Computed values

titanium(IV) oxysulfate in P212121, no. 19 by DFT (r2SCAN) => computed band gap 3.10 eV
AgCuGa2O4 in P-6m2, no. 187 by hybrid DFT (HSE06) => computed band gap 1.63 eV
SrP3 in C2/m, no. 12 by hybrid DFT (HSE06) => computed band gap 0.96 eV
SrCa(CO3)2 in Pmc21 by hybrid DFT (HSE06) => computed band gap 6.35 eV
2H-barium nickel trioxide in P63/mmc, no. 194 by hybrid DFT (HSE06) => computed band gap 3.25 eV
BaCaNI in R-3m, no. 166 by r2SCAN+rVV10 => computed band gap 1.90 eV
Ba3Si2As4 in C2/c, no. 15 by DD-r2SCANH with spin-orbit coupling => computed band gap 1.54 eV
calcium orthoplumbate in Pbam, no. 55 by hybrid DFT (HSE06) => computed band gap 2.75 eV; vs experiment: optical gap = 2.94 eV (from a Tauc plot, at an unstated temperature, by diffuse reflectance, on a powder)
La4Si2O7Se3 in I41/amd, no. 141 by hybrid DFT (HSE06) => computed band gap 3.35 eV
Sc2Mg in Cmcm, no. 63 by DFT (r2SCAN) => computed band gap 0.00 eV
Li3Ca2Ni3N3 in Pmmm, no. 47 by DFT (r2SCAN) => computed band gap 0.00 eV
β-bismuth(I) iodide by hybrid DFT (HSE06) (remark: without spin-orbit coupling) => computed band gap 1.25 eV; vs experiment: band gap = 0.12 eV (at 316 K, by angle-resolved photoemission, on a single crystal)
LaGaTe2 in P21/m, no. 11 by hybrid DFT (HSE06) => computed band gap 1.52 eV
SrHgSn in P63mc, no. 186 by HSE06 with spin-orbit coupling => computed band gap 0.00 eV
BaMg3Si4O12 in C2, no. 5 by DFT (r2SCAN) => computed band gap 5.31 eV
K2NaAlP2 in Ibam by hybrid DFT (HSE06) => computed band gap 2.35 eV
MgGaAlSe4 in I-4, no. 82 by r2SCAN+rVV10 => computed band gap 2.81 eV
BaZnOSe in P63mc, no. 186 by r2SCAN+rVV10 => computed band gap 2.53 eV
Na3BP2 in P21/c, no. 14 by r2SCAN+rVV10 => computed band gap 2.27 eV
SrAg2Se2 in P-3m1, no. 164 by hybrid DFT (HSE06) => computed band gap 1.47 eV
β-magnesium sulphate by DFT (r2SCAN) => computed band gap 6.64 eV
KScO2 in R-3m, no. 166 by hybrid DFT (HSE06) => computed band gap 5.36 eV
MgAl10O16 in C2/m, no. 12 by DFT (r2SCAN) => computed band gap 4.80 eV
magnesium metaborate in I-4, no. 82 by DFT (r2SCAN) => computed band gap 7.47 eV